{"formula": "monoclinic YP5", "sg": "P21/m, no. 11", "xc": "DFT-HSE06", "calculated smallest direct gap [eV]": 1.377}
{"formula": "rhombohedral ZrSe2", "sg": "R-3m, no. 166", "xc": "vdW-DF3-opt2", "remark": "doubtful: the gap is so narrow that the bands may be crossed or inverted", "calculated smallest direct gap [eV]": 1.011, "lab value": "ZrSe2 (P-3m1): smallest direct gap 1.61 eV"}
{"formula": "K2SI3Br3", "sg": "Fmm2", "xc": "DFT-HSE06", "calculated smallest direct gap [eV]": 1.867}
{"formula": "Ag3PO4", "sg": "P-43n", "case": "-0.8% uniaxial strain along [001]", "xc": "sX-LDA", "calculated smallest direct gap [eV]": 1.990, "median energy of the optical transitions [eV]": 10.18}
{"formula": "trigonal SrPbZn2O2S2", "sg": "P3m1, no. 156", "case": "+2.4% uniaxial strain along [11-20], other dimensions held", "xc": "DD-r²SCANH", "calculated smallest direct gap [eV]": 3.730, "median energy of the optical transitions [eV]": 7.433}
{"formula": "orthorhombic CsAuO", "sg": "Cmcm, no. 63", "xc": "r²SCANh", "calculated smallest direct gap [eV]": 2.657}
{"formula": "monoclinic C12H28NiP2Se4", "sg": "P21/c, no. 14", "case": "at 6 GPa", "xc": "optB88-vdW", "calculated smallest direct gap [eV]": 1.082}
{"formula": "monoclinic C7H5P", "sg": "Pc, no. 7", "xc": "DFT (LDA)", "calculated smallest direct gap [eV]": 3.212}
{"formula": "Cs2HfBr5I", "sg": "I4mm", "case": "-1% biaxial strain in the (110) plane", "xc": "DFT-HSE06", "calculated smallest direct gap [eV]": 3.857, "hole mass (harmonic mean over directions) [m_e]": 0.992, "energy relative to the unstrained cell [meV/atom]": 0.419, "mean in-plane stress, positive in tension [GPa]": -0.145}
{"formula": "rhombohedral Na4BaAs2", "sg": "R-3m, no. 166", "case": "+1% biaxial strain in the (10-10) plane", "xc": "HLE16", "calculated smallest direct gap [eV]": 1.325}
{"formula": "C2N2S4", "sg": "P21/c", "xc": "HSE06+D3(BJ)", "calculated smallest direct gap [eV]": 3.974}
{"formula": "monoclinic InCu3Se2", "sg": "C2/m, no. 12", "xc": "DFT (LDA)", "remark": "doubtful: the gap is so narrow that the bands may be crossed or inverted", "calculated smallest direct gap [eV]": 0.127}